Calculated properties

## hexagonal ZnWN₂ [P6₃mc]
PET-OMat-S (machine-learned potential) results
elastic constant C44: 66.04 GPa
Poisson's ratio (Hill average): 0.286
longitudinal speed of sound in a polycrystal: 6.306 km/s
transverse speed of sound in a polycrystal: 3.454 km/s
elastic Debye temperature: 518.3 K

## tetragonal AgAlGeO₄ [I4̄]
MACE-MPA-0 (machine-learned potential) results
elastic constant C44: 30.32 GPa
Poisson's ratio (Hill average): 0.314
longitudinal speed of sound in a polycrystal: 4.695 km/s
transverse speed of sound in a polycrystal: 2.447 km/s
elastic Debye temperature: 330.0 K

## tetragonal Zr₂Cu₂GeSiSb₂ [P4̄m2]
PET-MAD-S 1.6 (machine-learned potential) results
elastic constant C44: 40.00 GPa
Poisson's ratio (Hill average): 0.302
longitudinal speed of sound in a polycrystal: 4.839 km/s
transverse speed of sound in a polycrystal: 2.577 km/s
elastic Debye temperature: 324.1 K

## tetragonal La₅YIn₂N₂ [I4/mmm]
SevenNet-0 (machine-learned potential) results
elastic constant C44: 20.23 GPa
Poisson's ratio (Hill average): 0.351
longitudinal speed of sound in a polycrystal: 3.941 km/s
transverse speed of sound in a polycrystal: 1.887 km/s
elastic Debye temperature: 212.3 K

## trigonal K₂CdSnBi₂ [P3m1]
PET-MAD-S 1.6 (machine-learned potential) results
elastic constant C44: 5.25 GPa
Poisson's ratio (Hill average): 0.290

## cubic MgLaAgIn [F4̄3m]
r2SCAN results
elastic constant C44: 23.04 GPa
Poisson's ratio (Hill average): 0.345
longitudinal speed of sound in a polycrystal: 3.593 km/s
transverse speed of sound in a polycrystal: 1.746 km/s
elastic Debye temperature: 200.0 K

## cubic CaGa₃ [Pm3̄m]
LDA results
elastic constant C44: 45.77 GPa
Poisson's ratio (Hill average): 0.203
longitudinal speed of sound in a polycrystal: 4.458 km/s
transverse speed of sound in a polycrystal: 2.722 km/s
elastic Debye temperature: 338.1 K

## rhombohedral CuAlSn₂O₆ [R3]
SevenNet-0 (machine-learned potential) results
elastic constant C44: 53.26 GPa
Poisson's ratio (Hill average): 0.312
longitudinal speed of sound in a polycrystal: 6.063 km/s
transverse speed of sound in a polycrystal: 3.168 km/s
elastic Debye temperature: 469.9 K

## HfZrMo2 [P4/mmm]
PET-OMAD-S (machine-learned potential) results
elastic constant C44: 25.05 GPa
Poisson's ratio (Hill average): 0.409
longitudinal speed of sound in a polycrystal: 4.097 km/s
transverse speed of sound in a polycrystal: 1.607 km/s
elastic Debye temperature: 207.6 K

## Sc2N [P-3m1]
SevenNet-l3i5 (machine-learned potential) results
elastic constant C44: 38.20 GPa
Poisson's ratio (Hill average): 0.300

## CaMg2NP [P4/mmm]
PET-OMat-S+D3(BJ) (machine-learned potential) results
elastic constant C44: 57.17 GPa
Poisson's ratio (Hill average): 0.192
longitudinal speed of sound in a polycrystal: 8.049 km/s
transverse speed of sound in a polycrystal: 4.972 km/s
elastic Debye temperature: 645.8 K

## trigonal KGeAs [P3m1]
PET-OMat-S (machine-learned potential) results
elastic constant C44: 16.13 GPa
Poisson's ratio (Hill average): 0.250
longitudinal speed of sound in a polycrystal: 3.750 km/s
transverse speed of sound in a polycrystal: 2.166 km/s
elastic Debye temperature: 234.7 K

## rhombohedral Au₂In₂SnSb [R3m]
PET-OMat-S (machine-learned potential) results
elastic constant C44: 5.52 GPa
Poisson's ratio (Hill average): 0.451
longitudinal speed of sound in a polycrystal: 2.753 km/s
transverse speed of sound in a polycrystal: 0.827 km/s
elastic Debye temperature: 94.85 K

## cubic YScCu₂ [Fm3̄m]
HSE06 results
elastic constant C44: 26.65 GPa
Poisson's ratio (Hill average): 0.327
longitudinal speed of sound in a polycrystal: 4.547 km/s
transverse speed of sound in a polycrystal: 2.304 km/s
elastic Debye temperature: 286.2 K

## LaTaAsO [P4/nmm]
MACE-MPA-0 (machine-learned potential) results
elastic constant C44: 44.07 GPa
Poisson's ratio (Hill average): 0.348

## hexagonal VNiAs [P6̄2m]
PBEsol results
elastic constant C44: 96.58 GPa
Poisson's ratio (Hill average): 0.319
longitudinal speed of sound in a polycrystal: 6.195 km/s
transverse speed of sound in a polycrystal: 3.191 km/s
elastic Debye temperature: 457.5 K

## tetragonal RuAl₂ [I4/mmm]
PET-OMAD-S (machine-learned potential) results
elastic constant C44: 146.8 GPa
Poisson's ratio (Hill average): 0.231
longitudinal speed of sound in a polycrystal: 7.039 km/s
transverse speed of sound in a polycrystal: 4.163 km/s
elastic Debye temperature: 574.4 K
experimental value: RuAl2 (orthorhombic TiSi2 type, Fddd): Debye temperature = 520 K (ceramic, from elastic constants, ultrasonic pulse echo)

## trigonal HfV₂SiC₄ [P3m1]
SevenNet-l3i5 (machine-learned potential) results
remark: doubtful: it relaxed to a cell whose proportions differ from the given one's by over 8%
elastic constant C44: 44.33 GPa
Poisson's ratio (Hill average): 0.392

## tetragonal ScPd₄ZnGa₂ [P4/mmm]
MACE-MPA-0 (machine-learned potential) results
remark: doubtful: it relaxed to a cell whose proportions differ from the given one's by over 8%
elastic constant C44: 53.01 GPa
Poisson's ratio (Hill average): 0.403
longitudinal speed of sound in a polycrystal: 4.284 km/s
transverse speed of sound in a polycrystal: 1.725 km/s
elastic Debye temperature: 233.2 K

## rhombohedral ZnCAs₂ [R3̄m]
PET-MAD-S 1.6 (machine-learned potential) results
elastic constant C44: 9.14 GPa
Poisson's ratio (Hill average): 0.343
longitudinal speed of sound in a polycrystal: 3.837 km/s
transverse speed of sound in a polycrystal: 1.877 km/s
elastic Debye temperature: 228.4 K

## Nb2VMn3 [P4/mmm]
MACE-MPA-0 (machine-learned potential) results
elastic constant C44: 53.41 GPa
Poisson's ratio (Hill average): 0.361
longitudinal speed of sound in a polycrystal: 6.352 km/s
transverse speed of sound in a polycrystal: 2.960 km/s
elastic Debye temperature: 415.0 K

## tetragonal KTlH₂I₄ [I422]
PET-MAD-S 1.6 (machine-learned potential) results
elastic constant C44: 4.22 GPa
Poisson's ratio (Hill average): 0.290
longitudinal speed of sound in a polycrystal: 2.127 km/s
transverse speed of sound in a polycrystal: 1.156 km/s
elastic Debye temperature: 118.7 K

## tetragonal Ti₃MoSi₂ [P4/mmm]
PET-MAD-S 1.6 (machine-learned potential) results
elastic constant C44: 61.70 GPa
Poisson's ratio (Hill average): 0.338

## cubic Ca₂PdAu [Fm3̄m]
PBEsol results
elastic constant C44: 29.41 GPa
Poisson's ratio (Hill average): 0.312
longitudinal speed of sound in a polycrystal: 3.595 km/s
transverse speed of sound in a polycrystal: 1.879 km/s
elastic Debye temperature: 223.7 K

## trigonal V₂Mo [P3̄m1]
PET-MAD-S 1.6 (machine-learned potential) results
elastic constant C44: 69.48 GPa
Poisson's ratio (Hill average): 0.347
longitudinal speed of sound in a polycrystal: 5.624 km/s
transverse speed of sound in a polycrystal: 2.723 km/s
elastic Debye temperature: 376.6 K

## rhombohedral SnPb₃Se₃Te [R3m]
PBEsol results
elastic constant C44: 12.49 GPa

## rhombohedral Pb₂SSe [R3̄m]
PET-OMAD-S (machine-learned potential) results
elastic constant C44: 44.52 GPa
Poisson's ratio (Hill average): 0.292
longitudinal speed of sound in a polycrystal: 3.207 km/s
transverse speed of sound in a polycrystal: 1.738 km/s
elastic Debye temperature: 192.3 K

## tetragonal HfPd₂Si₂ [I4/mmm]
PET-OMAD-S (machine-learned potential) results
remark: doubtful: the cell is unstable against strain in DFT
elastic constant C44: 72.94 GPa
Poisson's ratio (Hill average): 0.351
longitudinal speed of sound in a polycrystal: 5.105 km/s
transverse speed of sound in a polycrystal: 2.449 km/s
elastic Debye temperature: 330.0 K

## trigonal Co₂Ge₂Si [P3̄m1]
MACE-MPA-0 (machine-learned potential) results
elastic constant C44: 64.54 GPa
Poisson's ratio (Hill average): 0.339
longitudinal speed of sound in a polycrystal: 5.997 km/s
transverse speed of sound in a polycrystal: 2.962 km/s
elastic Debye temperature: 420.4 K

## tetragonal Ag₄S₃ [I4₁/amd]
MACE-MPA-0 (machine-learned potential) results
elastic constant C44: 3.82 GPa
Poisson's ratio (Hill average): 0.439
longitudinal speed of sound in a polycrystal: 3.361 km/s
transverse speed of sound in a polycrystal: 1.108 km/s
elastic Debye temperature: 128.2 K

## tetragonal ZrRh₂Li [P4/mmm]
PET-OMat-S (machine-learned potential) results
elastic constant C44: 60.50 GPa
Poisson's ratio (Hill average): 0.323
longitudinal speed of sound in a polycrystal: 5.073 km/s
transverse speed of sound in a polycrystal: 2.596 km/s
elastic Debye temperature: 348.8 K

## tetragonal Sn₈PbSi [I4̄]
GFN1-xTB (tight binding) results
elastic constant C44: 24.42 GPa
Poisson's ratio (Hill average): 0.356
longitudinal speed of sound in a polycrystal: 3.773 km/s
transverse speed of sound in a polycrystal: 1.784 km/s
elastic Debye temperature: 185.7 K